BiCu₃ [Fm3̄m, no. 225] by GGA-PBEsol → density 10.62 g/cm³, mean distance to the nearest neighbour 2.728 Å, lattice constant a 6.299 Å, mean distance from the Cu site to its 8 nearest neighbours 2.728 Å
low quartz (silica) by GGA-PBEsol → lowest optical phonon at the zone centre (negative if imaginary) 121.4 cm⁻¹, mean electronic relative permittivity 2.481, long-wavelength refractive index (mean over directions) 1.575, birefringence (extraordinary less ordinary index) 0.009 [expt.: electronic permittivity = 2.4 (α-quartz), refractive index = 1.544 (quartz, at 589 nm, birefringent), size of the birefringence = 0.009 (quartz (amethyst), single crystal)]
ReS₂Se₂Sn [Cm, no. 8] by HSEsol → largest spin moment on one atom 1.052 μB
CGe₃Si₄ [Amm2, no. 38] by GGA-PBEsol → volume 18.3 Å³ per atom
Al₃CuNb₂Ru₄ [Amm2, no. 38], (010) biaxial strain, ε = -1.6% by PET-MAD-S 1.6 (machine-learned potential) → energy relative to the unstrained cell 7.368 meV/atom, mean in-plane stress, positive in tension -5.354 GPa
Fe₂P (diiron phosphide) [P4/nmm, no. 129] by GGA-PBE → density 7.001 g/cm³, mean distance to the nearest neighbour 2.203 Å, lattice constant a 3.451 Å, lattice constant c 5.684 Å, mean distance from the P site to its 9 nearest neighbours 2.361 Å [expt.: Fe2P (Fe2P type, P-62m): density = 6.77 g/cm³]
α-chromia, +1% (112̄0) biaxial strain, out-of-plane dimension fixed by GGA-PBEsol → net moment 0.00 μB per atom
AlCoTi [I4mm, no. 107] by MACE-MPA-0 (machine-learned potential) → lowest optical phonon at the zone centre (negative if imaginary) 143.2 cm⁻¹
SrCd [Pm-3m] by RPBE (remark: without LO-TO splitting) → top optical phonon 92 cm⁻¹
gray tin (tin), uniaxial [111] strain of -1.5% by GFN1-xTB (tight binding) → volume 34.2 Å³ per atom [expt.: unstrained Sn (Fd-3m): volume = 34.19 Å³/atom (diffraction)]
RuSiZr [P6̄2m, no. 189], at a pressure of 3 GPa by PET-MAD-S 1.6 (machine-learned potential) → volume 15.6 Å³ per atom [expt.: RuSiZr (P-62m) at ambient pressure: volume = 15.78 Å³/atom (diffraction)]
AlBrCuI₃ [Cm, no. 8], at a pressure of 0.5 GPa by DFT-LDA → hole mass (harmonic mean over directions) 0.767 m_e